DFT results

A two-dimensional structure of MgY2H8 was studied in PET-OMat-S (machine-learned potential), where its lowest optical-branch frequency at the BZ center (negative for an imaginary mode) equals -143.4 cm⁻¹.
NbWS3Te (space group P3m1) (-0.8% isotropic strain within the (0001) plane) was studied in PBE+D3(BJ), where its a-axis length equals 3.285 Å, its cell length c equals 12.29 Å, its density ρ equals 7.239 g/cm^3, its mean distance to the closest neighbouring atom equals 2.484 Å, its minimum distance from Te to its nearest neighbors equals 2.719 Å and its longest Te–neighbour distance in the first coordination sphere equals 2.719 Å.
When unstrained GaAs (sphalerite, F-43m) is measured, the band gap is 1.42 eV (298 K). Within LDA, zinc-blende gallium arsenide (space group F-43m) (lattice fixed to that of AlAs) is found to have a calculated band gap of 0.40 eV.
BaHfZn2 (space group P4/mmm) ([110] axis strained uniaxially by -1%) was studied in SevenNet-l3i5 (machine-learned potential) (remark: doubtful: it relaxed to a cell whose proportions differ from the given one's by over 8%), where its strain energy Es equals 0.647 meV per atom and its uniaxial stress (tension positive) equals -0.842 GPa.
Li2PbHfSe4 (space group Pmm2) was studied in PBE (remark: doubtful), where its electron effective mass equals 0.50 m0.
Within PET-OMat-S+D3(BJ) (machine-learned potential), HfZrS4 (space group P3m1) is found to have a G_VRH of 25.17 GPa, a Young's modulus (Voigt–Reuss–Hill average) of 62.46 GPa, an elastic tensor component C11 of 133.7 GPa, an elastic tensor component C12 of 32.33 GPa, an elastic tensor component C13 of 9.87 GPa and an elastic tensor component C33 of 45.61 GPa.
Within PBE, a two-dimensional structure of AuCuO4F2 (remark: doubtful) is found to have a hole eff. mass (directional harmonic avg.) of 2.538 m0.
AlWMo2 (space group P2/m) was studied in r2SCAN, where its minimum distance from W to its nearest neighbors equals 2.709 Å and its longest W–neighbour distance in the first coordination sphere equals 2.732 Å.
Within PBE+D3(BJ), MoNbSe4 (space group P-6m2) (+0.8% isotropic strain within the (0001) plane) is found to have a DOS within ~0.2 eV of EF of 0.471 states/eV per atom, a strain energy Es of 1.439 meV per atom and an average of the two in-plane principal stresses (tension taken as positive) of 1.584 GPa.
Within r2SCAN, HfWO4 (space group Cmmm) is found to have a DOS within ~0.2 eV of EF of 0.685 states/eV per atom.
Within LDA, TlAlSb2 (space group P-4m2) is found to have a lowest optical-branch frequency at the BZ center (negative for an imaginary mode) of 35.62 cm⁻¹.
Na2Cu2TeO6 (space group C2/m) was studied in revPBE+D3(BJ), where its calculated lowest direct bandgap equals 2.121 eV.
Experiment gives unstrained Tl3SbS3 (R3m) an electron mass of 0.12 m_e (10 K, from exciton line shapes in wavelength-modulated reflection). Tl3SbS3 (space group R3m) (+2.25% [0001]/[1-100] shear strain) was studied in PBEsol (remark: doubtful: the k-points may have missed a band edge, or a crossing of bands), where its electron effective mass equals 0.27 m0.
Within PBEsol, Ta2S5 (space group Pmmn) (remark: doubtful) is found to have an average high-frequency dielectric constant of 8.347 and a static refractive index n(0) averaged over directions of 2.889.
NaCl-type scandium bismuthide ([111] axis strained uniaxially by +0.5%) was studied in PBEsol (remark: without LO-TO splitting), where its ω_max(Γ) equals 197 cm⁻¹.
NiRhCo2 (space group R-3m) was studied in PBE, where its net magnetic moment μ equals 1.16 μB/atom.